Calculated properties

Task: estimate the HSE06 hybrid DFT result for monoclinic MnSb2O6 in C2/m.
Answer: calculated lowest direct bandgap 0.08 eV
Experimentally, MnSb2O6 (P321) has a band gap of 1.78 eV (nanostructure, photoacoustic spectroscopy).

Q: What does r²SCAN+U give for tetragonal CaAgCu2F8 in I-4?
A: The energy above the convex hull is 109 meV/atom and the mass per unit volume is 4.62 g/cc.

Q: What does r2SCAN meta-GGA give for LaRhPb in P-62m?
A: The ε1 at 633 nm is 2.4 and the imaginary relative permittivity (2nk) at 633 nm is 21.

Task: estimate the r2SCAN meta-GGA result for triclinic Na7Al(CO3)2(HCO3)2F4 in P-1.
Answer: rate of change of the band gap with pressure 132 meV/GPa, calculated volume deformation potential of the band gap aV -6.61 eV, calculated change in the smallest direct energy gap per unit volumetric strain -6.67 eV and bulk modulus under hydrostatic loading 50.1 GPa

Q: What does r²SCAN+rVV10 give for monoclinic MnH2S2 in C2/m?
A: The effective electron mass in the b direction is 0.41 m_e and the electron effective mass along a is 16 m_e.

Task: estimate the r2SCAN meta-GGA result for trigonal Ni2SnS3 in P-3m1.
Answer: dNN(Ni–S) 2.23 angstrom and dNN(Sn–S) 2.73 angstrom

Task: estimate the r²SCAN with spin–orbit coupling result for monoclinic C4H9Cl3Sn in P2_1/m.
Answer: hole-band spin splitting 0.00 meV, k-linear spin-splitting coefficient of the valence band 0.00 eV Å, conduction band spin-splitting energy 0.00 meV and conduction-band spin-splitting coefficient α 0.00 eV Å

Task: estimate the r²SCAN+rVV10 result for rhombohedral Cs3La3HfS8 in R-3m.
Answer: electron effective mass m* 0.65 m_e

Q: What does r2SCAN meta-GGA give for tetragonal Rh2NbGa in I4/mmm?
A: The reflectivity at 450 nm is 55 %, the reflectivity at 550 nm is 53 %, the reflectivity at 633 nm is 52 % and the reflectivity at 650 nm is 52 %.

Q: What does r2SCAN meta-GGA give for monoclinic NaPd(SO4)2 in C2/m?
A: The Weiss temperature is -35 K.

Q: What does r2SCAN meta-GGA give for orthorhombic Ba3Ca4Au4 in Immm?
A: The modulus of rigidity is 9.6 GPa, the tensile modulus is 26.0 GPa, the transverse contraction ratio is 0.36, the mass per unit volume is 6.20 g/cc, the bulk modulus under hydrostatic loading is 30.9 GPa and the universal anisotropy index (5G_V/GR + KV/KR − 6) is 0.59.

Task: estimate the r2SCAN meta-GGA result for tetragonal Ru4IrGa5 in P4/mmm (remark: metallic, and in good metals electrons carry most of the heat).
Answer: bulk/shear modulus ratio 2.20, longitudinal speed of sound 5.64 km/s, transverse sound velocity 3.00 km/s, Debye-averaged speed of sound 3.35 km/s, Debye temperature TD 419 K and amorphous limit of the lattice thermal conductivity 1.1 W/mK

Q: What does r2SCAN meta-GGA give for tetragonal Sc4Fe3Al16 in P4/mmm?
A: The E_f is -0.4 eV atom⁻¹.

Q: What does r2SCAN meta-GGA give for CuAgZn6 in P-6m2?
A: The average volume per atom is 14 Å³/atom.

Task: estimate the r2SCAN meta-GGA result for triclinic RhSi3As2 in P1.
Answer: Rh 4d orbital occupancy per atom 8.3, Rh 4d-band center vs. VBM (occupied states) -2.98 eV, Si 3p orbital occupancy per atom 2.6, Si 3p-band center vs. VBM (occupied states) -3.65 eV, As 4s orbital occupancy per atom 1.5 and As 4s-band center vs. VBM (occupied states) -11.06 eV

Q: What does r2SCAN meta-GGA give for Hf3Fe2Rh in P4/mmm?
A: The logarithmic volume derivative of the magnetic moment is 2.76 and the bulk modulus under hydrostatic loading is 166 GPa.

Q: What does HSE06 hybrid DFT give for orthorhombic KCuZrTeS2 in Cmcm?
A: The calculated electronic band gap is 0.3 eV.

Q: What does r2SCAN meta-GGA give for CaLa5Ga3 in P63/mcm?
A: The E_f is -0.5 eV atom⁻¹.

Task: estimate the r2SCAN meta-GGA result for rhombohedral Ti2V2W3 in R-3m.
Answer: reflectivity at 450 nm 50 %, reflectivity at 550 nm 51 %, reflectivity at 633 nm 54 % and reflectivity at 650 nm 55 %

Q: What does r²SCAN+rVV10 give for monoclinic C4H16Cl4CuN6 in C2/c?
A: The mh* (3° from c) is 3.3 m_e, the hole effective mass at 3 degrees from the direction perpendicular to the bc plane is 20 m_e and the hole effective mass along b is 29 m_e.

Task: estimate the r²SCAN+rVV10 result for monoclinic Hg11Ga4P4Cl16 in C2/m.
Answer: Bader partial charge averaged over Hg sites 0.34 e, Bader partial charge averaged over Ga sites 1.64 e, Bader partial charge averaged over P sites -0.14 e and Bader partial charge averaged over Cl sites -0.61 e

Q: What does r2SCAN meta-GGA give for hexagonal Nb2CuGa3 in P6_3/mmc?
A: The DOS(EF) is 0.21 per eV per atom.

Task: estimate the r²SCAN+U result for cubic Fr2LiPuI6 in Fm-3m.
Answer: μ_0M_s 0.13 T

Q: What does r2SCAN meta-GGA give for WCr3B4 in Imm2?
A: The DOS(EF) is 0.33 per eV per atom.